Simulation summary

At the DFT (r2SCAN) level, NiAgCu2 (I-4m2) (-1.2% uniaxial strain along [110]) shows a volume of 12.6 Å³ per atom.
According to LAK, h-Al2Ti has a density of states within about 0.2 eV of the Fermi level of 0.376 states/eV per atom.
According to DFT-LDA, trigonal LiNa3S4 (P3m1) (+1% biaxial strain in the (0001) plane) has an energy relative to the unstrained cell of 0.772 meV/atom and a mean in-plane stress, positive in tension of 0.862 GPa.
At the PBE+SOC level, δ-tungsten mononitride (P-6m2) shows a volume of 10.3 Å³ per atom. In experiments on WN (P-6m2), the volume is 10.23 Å³/atom (diffraction).
At the PW91 level, a 2D sheet of FeI2 (iron diiodide) (-1.2% biaxial strain in its plane) shows a work function of 4.96 eV.
According to SevenNet-0+D3(BJ) (machine-learned potential), Cd2Ti2P3Cl3 (C2/m) has a volume of 19.3 Å³ per atom.
At the GFN1-xTB (tight binding) level, B4N3P (P-6m2) (remark: doubtful: it relaxed to a cell whose proportions differ from the given one's by over 8%) shows a shear modulus (Hill average) of 39.61 GPa, a Young's modulus (Hill average) of 106.7 GPa, an elastic constant C11 of 567.6 GPa, an elastic constant C12 of 365.0 GPa, an elastic constant C13 of 7.59 GPa and an elastic constant C33 of 20.24 GPa.
At the DFT-LDA level, monoclinic Mg2GeSiN4 (Pc) (-1% uniaxial strain along [100]) shows a mean electron mass of 0.32 electron masses.
At the DFT (PBE) level, trigonal Al2ScInN4 (P3m1) (on the lattice of InGaAl2N4) shows a mean distance to the nearest neighbour of 1.927 Å and a mean distance from the Sc site to its 4 nearest neighbours of 2.035 Å.
According to PET-MAD-S 1.6 (machine-learned potential), VC (P63/mmc) (started as NiAs type) has a volume of 9.1 Å³ per atom. As measured, VC (Fm-3m) has a volume of 9.14 Å³/atom (diffraction).
According to HSEsol, orthorhombic In2Ca3As4 (Pnnm) (-1.5% biaxial strain in the (010) plane) has a calculated band gap of 0.87 eV.
According to GLLB-SC, triclinic Se5S (P1) (+2% uniaxial strain along [001], other dimensions held) (remark: doubtful) has a hole mass (harmonic mean over directions) of 0.512 m_e.
According to GW (G0W0@PBEsol), cassiterite (tin(IV) oxide) (+2% biaxial strain in the (110) plane) has a calculated smallest direct gap of 2.021 eV. Experimentally, unstrained SnO2 (P42/mnm) has a band gap of 3.6 eV (bulk).
According to hybrid DFT (HSE06), wurtzite indium monoantimonide (P63mc) has a calculated band gap of 0.31 eV. In the lab, InSb (F-43m) shows a band gap of 0.16 eV.
At the RPBE level, monoclinic GaCuSSe (Cc) (+2.4% biaxial strain in the (100) plane, other dimensions held) shows an energy relative to the unstrained cell of 9.881 meV/atom and a mean in-plane stress, positive in tension of 2.773 GPa.
According to hybrid DFT (HSE06), a 2D sheet of SnTiSSe3 has a work function of 5.98 eV.
According to DFT (PBE), tetragonal NbTiSr2O6 (P4/mmm) (-2% biaxial strain in the (001) plane) has a strain normal to the (001) plane of 1.156 %.
According to DFT-LDA, tetragonal LaTaO4 (lanthanum orthotantalate) (P-4m2) has a calculated smallest direct gap of 2.330 eV.
According to DFT (PBEsol), rhombohedral Sn2PdAgCo4 (R3m) has a density of states within about 0.2 eV of the Fermi level of 1.344 states/eV per atom, a spin polarisation near the Fermi level of -71.07 % and a largest spin moment on one atom of 1.594 μB.
According to HSE06@PBE, Ga4Se3S (P3m1) (-4.5% biaxial strain in the (0001) plane) has a calculated band gap of 2.31 eV.
According to DFT (PBEsol), cubic NbC (niobium(IV) carbide) (Fm-3m) (on the lattice of ZrC) has a density of states at the Fermi level of 0.436 states/eV per atom and a mean Fermi velocity of 7.163 10⁵ m/s.
According to mBJ, Cs2NaBiF6 (P4/mmm) has a calculated band gap of 4.51 eV.
At the PET-OMat-S (machine-learned potential) level, orthorhombic Ni4Co2FeMn (Pmm2) shows a volume of 11.1 Å³ per atom.
According to PET-OMat-S (machine-learned potential), monoclinic AlSc3N4 (C2/m) (-0.8% biaxial strain in the (001) plane) has an energy relative to the unstrained cell of 1.952 meV/atom and a mean in-plane stress, positive in tension of -3.623 GPa.